In experiments on YH2 (Fm-3m), the volume is 12.02 Å³/atom (diffraction).
Q: What does HSE06 give for delta-yttrium dihydride?
A: The mean atomic volume is 12 Å3/atom.

Q: What does PBEsol give for In4Al2PAs5 [P3m1]?
A: The formation energy per atom is -0.2 eV per atom.

Task: estimate the r2SCAN result for Pb3Nb2O8 [R-3m, rhombohedral] (remark: without LO-TO splitting).
Answer: highest Γ-point phonon frequency 869 cm-1

Task: estimate the r2SCAN result for ordered Mg0.5Zn0.5Te [P-4m2, tetragonal] (-0.75% biaxial strain in the (001) plane).
Answer: mean atomic volume 31 Å3/atom